Simulation summary

LaAuSb2 (P4/nmm) was studied in HSE06 with spin-orbit coupling, where its calculated band gap equals 0.0 eV. In experiments on it, the band gap is 0 eV (a metal, no gap).
Within SCAN, Ba2MgTe3 (Pnma) is found to have an atomic volume of 38 Å³ per atom.
Within BEEF-vdW, strontium dialuminate (SrAl4O7) (C2/c) (compare: mixture) is found to have an energy of formation ΔE_f at the BEEF-vdW level of -3.106 eV per atom, a σ(ΔE_f) over the BEEF-vdW ensemble of 0.368 eV per atom, an ensemble spread of the energy of decomposition into competing phases of 19 meV/atom and an ensemble probability of stability against decomposition into its competing phases of 77 %.
Within a test of r²SCAN's magnetic order (no splitting calculated), gadolinium oxytelluride (Gd2O2Te) (I4/mmm) (remark: not an altermagnet) is found to have an average altermagnetic spin splitting (HSE06) of 0.000 eV.